## In2AlP2As (No. 156), under an applied pressure of 0.5 GPa
PBE results
remark: without LO-TO splitting
highest optical phonon frequency at Γ: 415 1/cm

## ScCu2 (No. 139)
LDA results
remark: without LO-TO splitting
highest optical phonon frequency at Γ: 273 1/cm

## Na4SrSe2I2 (No. 123)
PET-OMat-S (machine-learned potential) results
remark: without LO-TO splitting
highest optical phonon frequency at Γ: 245 1/cm

## Pb2BiVO6 (No. 123)
MACE-MPA-0 (machine-learned potential) results
remark: not the ground state; without LO-TO splitting
highest optical phonon frequency at Γ: 680 1/cm

## ZnSe (No. 181)
Stillinger-Weber (force field) results
remark: without LO-TO splitting
highest optical phonon frequency at Γ: 282 1/cm
lab value: ZnSe (zinc blende, F-43m): highest zone-centre phonon 205 cm⁻¹ (powder, 300 K, Raman scattering)

## SnSiO4 (Cmmm)
PBE results
remark: without LO-TO splitting
highest optical phonon frequency at Γ: 807 1/cm

## Mo2Ni (No. 164)
MACE-MPA-0 (machine-learned potential) results
remark: without LO-TO splitting
highest optical phonon frequency at Γ: 152 1/cm

## Sr2SbNbO6 (No. 123)
SevenNet-l3i5 (machine-learned potential) results
remark: without LO-TO splitting
highest optical phonon frequency at Γ: 545 1/cm

## PbO, 2D sheet, uniaxially strained by +2% along a shortest lattice vector, transverse dimensions unchanged
SevenNet-0+D3(BJ) (machine-learned potential) results
remark: without LO-TO splitting
highest optical phonon frequency at Γ: 460 1/cm

## TiNiZn2 (Fm-3m)
PBE results
remark: without LO-TO splitting
highest optical phonon frequency at Γ: 276 1/cm

## Al3As2Sb (P3m1), on the lattice of Ga3As2Sb
SevenNet-l3i5 (machine-learned potential) results
remark: without LO-TO splitting
highest optical phonon frequency at Γ: 366 1/cm

## AgCu2Al (No. 216)
PBEsol results
remark: without LO-TO splitting
highest optical phonon frequency at Γ: 264 1/cm